SRO (SrRuO3) (No. 12), (100) in-plane biaxial strain of +2% by MACE-MPA-0 (machine-learned potential) => total energy per atom referenced to zero strain 2.098 meV/atom, average in-plane stress (σ_xx + σ_yy)/2 (tensile > 0) 1.346 GPa
Ti2SiGe (No. 47), (001) in-plane biaxial strain of -0.5% by PET-OMat-S (machine-learned potential) => volume per atom 15.4 A^3/atom
Co3Ni5B4 (No. 38) by SCAN => average DOS within approximately ±0.4 eV of the Fermi level 0.643 states/eV per atom, degree of spin polarisation around E_F -40.51 %, highest spin moment of any atom 1.397 μB
CdZnBr4, two-dimensional crystal, cell parameters taken from CdZnCl4 by GGA-PBEsol => mean nearest-neighbor separation 2.611 Å, thickness between the outermost atoms 3.263 Å, mean Br-site bond distance (CN = 3) 2.650 Å
Co2PdNi (No. 187) by MACE-MPA-0 (machine-learned potential) => lowest optical-branch frequency at the BZ center (negative for an imaginary mode) 95.68 1/cm
wurtzite gallium antimonide (No. 186) by GGA-PBEsol => ρ_calc 5.569 g/cm3, mean nearest-neighbor separation 2.644 Å, unit-cell edge length a 4.308 Å, unit-cell edge length c 7.105 Å, mean Sb-site bond distance (CN = 4) 2.647 Å [lab value: GaSb (F-43m): density 5.6137 g/cm³ (single crystal, 298 K)]
MgGdIr4 (No. 216) by PET-OMat-S (machine-learned potential) (remark: without LO-TO splitting) => highest Γ-point phonon frequency 233 1/cm
Nb5C2N3 (R-3m), +1% biaxial strain in the (10-10) plane, other dimensions held by GGA-PBE (remark: doubtful) => average DOS within approximately ±0.2 eV of the Fermi level 0.416 states/eV per atom
TiGe (No. 216) by CHGNet 0.3.0 (machine-learned potential) => volume per atom 26.0 A^3/atom
ZrWN (Cm) by DFT-LDA => volume per atom 13.3 A^3/atom
HfWAlC (No. 187), at 8 GPa by GGA-PBE => average DOS within approximately ±0.2 eV of the Fermi level 0.530 states/eV per atom
Y2O3 (P-4m2) by GGA-PBEsol => C33 212.6 GPa, C44 27.70 GPa, ν_VRH 0.320, longitudinal sound speed in the polycrystalline material 6.080 km s⁻¹, shear sound speed (polycrystalline) 3.126 km s⁻¹, Debye temperature from elastic wave velocities 419.7 K [lab value: Y2O3 (Ia-3): longitudinal speed of sound 6.876 km/s (polycrystal, 99.99% dense, ultrasonic pulse-echo); Y2O3 (cubic, Ia-3): Poisson's ratio 0.3 (293 to 1273 K), transverse speed of sound 3.609 km/s (polycrystal, 298 K, resonance), Debye temperature 465 K (single crystal)]
ZnSnO2 (No. 129), cell parameters taken from CdSnO2 by PBE+D3(BJ) => mean nearest-neighbor separation 2.125 Å, mean Zn-site bond distance (CN = 4) 2.069 Å
ZrWAg2S4 (No. 156) by vdW-DF => volume per atom 20.5 A^3/atom
LaBiAl2O6 (I-42m), -1.5% biaxial strain in the (001) plane by GGA-PBE => volume per atom 10.9 A^3/atom
ZrSnS3Se (No. 156) by GW (G0W0@LDA) => theoretical minimum direct band gap 1.788 eV